Calculated properties

W3MoO12 [I4mm], +0.8% uniaxial strain along [001]; rev-vdW-DF2; electron effective mass 0.24 m_e
ScMn4Al8 [I4/mmm, tetragonal], uniaxial [100] strain of +1.5%, laterally clamped; PBEsol; average distance from each atom to its closest neighbor 2.549 Å; minimum distance from Al to its nearest neighbors 2.498 Å; maximum first-shell bond length around aluminum 3.151 Å
AlInGa2Zn2O8 [Pm, monoclinic], -1% uniaxial deformation along [100]; PBEsol; maximum first-shell bond length around oxygen 2.228 Å; mean ε_trans 0.372 %
Zn2SSe [Cm]; PBEsol; hole effective mass (harmonic mean over directions) 0.283 m_e
fresnoite (Ba2TiSi2O8); rigid-ion Morse (force field); V/N 15 Å³/atom; vs observed: volume = 14.54 Å³/atom (diffraction)
InScN2 [P4/mmm, tetragonal]; WC (remark: doubtful); hole effective mass (harmonic mean over directions) 0.521 m_e
NbReSe4 [P-6m2, hexagonal]; PBE+D3(BJ); V/N 20 Å³/atom
In6Se5S [Cm, monoclinic]; PBE+D3(BJ); calculated Eg 0.4 eV